Simulation summary

Formula	Space group	Functional	Result	expt.
L-antimony(III) oxyfluoride	Pnma, no. 62	r²SCAN+D4	volumetric mass density 5.14 g/cm3; energy relative to the most stable decomposition products 32 meV/atom	-
Tc4PH3	R3m, no. 160	r²SCAN	volumetric mass density 9.45 g/cm3; energy relative to the most stable decomposition products 69 meV/atom; cohesive energy E_c 4.58 eV atom⁻¹; density of states at the Fermi level 0.41 per eV per atom	-
Cs2Bi2ZrO6	R-3, no. 148	r²SCAN	magnetization M 0.0 Bohr magnetons per atom	-
RbSn2F5	I4/mmm, no. 139	r²SCAN+rVV10	heat of formation -2.6 eV atom⁻¹	-
KAlHF3	Cm, no. 8	r²SCAN+rVV10	magnetization M 0.0 Bohr magnetons per atom	-
CaGa3	Pm-3m, no. 221	PBEsol	heat of formation -0.3 eV atom⁻¹	-
LiNiRuGe	Pnma, no. 62	r²SCAN	energy relative to the most stable decomposition products 6 meV/atom; density of states at the Fermi level 0.36 per eV per atom	-
Na2Ba2UO2S4	P-1	r²SCAN	mean atomic volume 23 Å³/atom	volume 22.92 Å³/atom (100 K, diffraction)
calcium chloride	I4/m, no. 87	HSE06	mean atomic volume 35 Å³/atom	CaCl2 (Pnnm): volume 28.09 Å³/atom (diffraction)
Nb2N	Pnnm	r²SCAN	calculated band gap E_g 0.0 eV	Nb2N (hexagonal, P63/mmc): band gap 0 eV (a metal, no gap)
Cd2(HCO2)3(OH)	P1	r²SCAN	volumetric mass density 3.35 g/cm3; cohesive energy E_c 4.44 eV atom⁻¹	-
TbNi2H6	P4/mmm, no. 123	r²SCAN	volumetric mass density 6.09 g/cm3; energy relative to the most stable decomposition products 140 meV/atom; density of states at the Fermi level 0.22 per eV per atom	-
Th3B2C3	P2/m, no. 10	r²SCAN	r2SCAN electron-phonon resistivity at 300 K in the lowest-resistivity direction 34.77 uOhm cm; r2SCAN electrical resistivity anisotropy ratio (max/min) 5.18; ρ_ph(77 K) from Ziman's formula with r2SCAN 7.22 uOhm cm; phonon-limited temperature coefficient of resistivity α (r2SCAN, 300 K) 0.40 % per K; Drude mean free time of electrons at 300 K from the r2SCAN functional 7.9 fs; Drude plasma frequency calculated with r2SCAN 3.46 eV	-
YCH	C2/m	linear response in r²SCAN	electron-phonon coupling constant λ 0.48	-
NaPdSn	Pnma, no. 62	PBEsol, quasi-harmonic to first order	direction-averaged linear CTE at 300 K from PBEsol 15.1 ppm/K; linear thermal expansivity α averaged from 300 K to 1000 K using the PBEsol functional 15.7 ppm/K; GGA-PBEsol mean Grüneisen coefficient at 300 K 1.41; PBEsol thermal pressure coefficient at 300 K 2.65 MPa/K	-
CaLaFe4B4	P4/mmm, no. 123	r²SCAN+rVV10	heat of formation -0.2 eV atom⁻¹	-